Simulation summary

compound, space group, system, method, remark, result, experimental value
Sr2N, R-3m, -, PBE+D3, -, electronic DOS in a window of about ±0.4 eV centered on the Fermi energy 0.334 states/eV per atom, -
hcp Rh, -, "(0001) face, 6.5 Å thick layer", DFT-LDA, -, calculated VBM–CBM gap 0.00 eV, "bulk Rh (phase not stated): band gap 0 eV (a metal, no gap)"
KCoO2, Cmme, "neutral K interstitial, 32-atom cell", DFT-LDA, doubtful, calculated energy gap between occupied and unoccupied states 0.000 eV, -
Ga4Bi3Sb, I4mm, "point defect S_Bi (site 2 of 2), site fraction 1/12", GGA-PBE, -, "cell parameter a 6.540 Å; cell length c 10.11 Å; doped-site bond distance d_avg, averaged over the 4 nearest neighbours 2.551 Å; relative variation of the volume per atom -0.672 %", -
TaNb2C3, P-3m1, "(10-10) face, 5.4 Å thick layer", GGA-PBE, -, electronic DOS in a window of about ±0.2 eV centered on the Fermi energy 0.356 states/eV per atom, -
SnGe2SeTe2, P3m1, -, GGA-PBE, -, mean atomic volume 28.2 A^3/atom, -
MoSeS, C2/m, "2D sheet, number of layers: 2", PBE+D3(BJ), -, calculated VBM–CBM gap 1.10 eV, "MoSeS (Janus 1H monolayer, P3m1): optical gap 1.75 eV (monolayer, 77 K, photoluminescence)"
TlIn2P3, P3m1, "(11-20) face, 4.2 Å thick layer", MACE-MPA-0 (machine-learned potential), -, surface formation energy 0.42 J m-2, -
Co2AlSi2, P-3m1, "(10-10) surface, 10.2 Å film", GGA-PBEsol, -, E_vac − EF 4.79 eV, -
Mo2S3Se, P3m1, "point defect P_S (site 1 of 3), x_P = 8.33%", vdW-DF-C09, -, calculated energy gap between occupied and unoccupied states 0.000 eV, -
Nb2C, P-3m1, -, GGA-PBE, -, formation energy -0.55 eV/atom, "Nb2C (Mo2C type, hexagonal, P63/mmc): formation enthalpy -190 kJ/mol, or -0.6564 eV/atom (298 K)"
Si3C2Ge, Imm2, "point defect B_C, x_B = 25%", GFN1-xTB (tight binding), -, electronic DOS in a window of about ±0.4 eV centered on the Fermi energy 0.102 states/eV per atom, -